DFT results

Crystal, Symmetry, System, experimental value, Functional, Result
NbIrB, Pnma, -, -, r²SCAN, volume per atom 12.6 Å³ per atom
ZrPdSb, P63mc, element: Sb, -, "PBEsol, harmonic", single-axis r.m.s. vibration amplitude of antimony at 298 K calculated with the PBEsol functional 0.081 Å
LaMg4Cu, P-62m, -, -, r²SCAN, total magnetic moment per atom 0.00 μB per atom
SrPbO3, R-3, -, -, HSE06, total magnetic moment per atom 0.00 μB per atom
K3Au3Sb2, R-3m, -, -, r²SCAN, total magnetic moment per atom 0.00 μB per atom
Li3NiNCl, Imm2, -, -, PBEsol, density 2.23 g/cm3; N(EF) 0.20 per eV per atom
RhBe3, P6_3/mmc, -, -, PBEsol, density 5.84 g/cm3; N(EF) 0.28 per eV per atom
Rb2ScInO4, P-3m1, -, -, HSE06, calculated smallest valence-to-conduction band separation at the same k-point 4.21 eV
Li2TiBr6, P-31m, gap: G0W0, -, "the Bethe-Salpeter equation (on r²SCAN's bands, from G0W0's gap)", "calculated optical gap (first bright exciton, based on the G₀W₀ band gap) 2.30 eV"
AgIO4, I4_1/a, -, -, r²SCAN+D4, total magnetic moment per atom 0.00 μB per atom
Li2TlB2, R-3m, -, -, r²SCAN+rVV10, volume per atom 13.7 Å³ per atom
CaPb4Er4S11, C2/m, temperature: 300, -, Boltzmann equation in r²SCAN, "mean κ_lat at T = 300 K obtained by solving the phonon Boltzmann equation with r2SCAN force constants 1.14 W/(m·K); κ_lat along the lowest-conductivity axis (T = 300 K, BTE, r²SCAN) 0.73 W/(m·K); ratio of maximum to minimum directional lattice thermal conductivity at 300 K from the Boltzmann transport equation with the r2SCAN functional 2.58; mean relative phonon linewidth at 300 K (BTE, r2SCAN) 3.0 %; coherence fraction κC/(κP + κC) at 300 K from r2SCAN BTE calculations 17 %"
NbTe, P-6m2, -, -, r²SCAN+rVV10, ΔHf -0.24 eV per atom
InS, Pnnm, -, -, "r²SCAN, quasi-harmonic to first order", mean linear thermal expansion coefficient at 300 K from r2SCAN 7.0 ppm/°C; linear thermal expansivity α averaged from 300 K to 1000 K using the r2SCAN meta-GGA 7.2 ppm/°C; average Grüneisen parameter at 300 K (r2SCAN) 0.26; linear thermal expansion coefficient along the a axis at 300 K (r2SCAN) -2.9 ppm/°C; coefficient of thermal expansion αb in the b direction at 300 K calculated with r2SCAN 11.7 ppm/°C; axial thermal expansivity (1/c)(dc/dT) at 300 K from the r2SCAN meta-GGA 12.1 ppm/°C
Mg3Cd, I4/mmm, -, -, r²SCAN, width of the energy window where the principal components of Re ε differ in sign 0.00 eV; chroma √(a*² + b*²) 0.00; CIELAB L* 95; a* value 0.00; CIE b* 0.00; lowest plasma energy ħω_p over all polarisations 8.00 eV
Ca2YAs2, R-3m, -, -, r²SCAN, ΔHf -1.32 eV per atom
K2PdSe2, Immm, -, -, HSE06, calculated smallest valence-to-conduction band separation at the same k-point 2.37 eV
Ta2O5, C2/m, -, Ta2O5 (Pmmm): volume = 12.73 Å³/atom (diffraction), r²SCAN, volume per atom 13.8 Å³ per atom
NaCaP, Amm2, -, -, r²SCAN, density 2.21 g/cm3; E_hull (compound itself excluded from the hull) 38 meV atom⁻¹; atomisation energy per atom 3.14 eV per atom
CaSnSe2, R-3m, -, -, r²SCAN, effective mass of electrons 0.27 mₑ
Na3NdBi2, P-3m1, -, -, PET-OMat, (∂P/∂T)_V at 300 K (MLIP) 2.84 MPa/K
Dy2Ni2As, P6_3/mmc, -, -, "PET-OMat, Reuss's bound at 300 K, on a structure that the potential relaxed and DFT didn't", Reuss-averaged bulk modulus BR at 300 K (ML potential) 81.3 GPa
rutile MgF2, P42/mnm, -, static permittivity = 5.5, r²SCAN+rVV10, εs 5.1
GaGeSe, R-3m, -, -, GLLB-SC, calculated offset of the lowest direct bandgap above the fundamental bandgap with the GLLB-SC functional 0.00 eV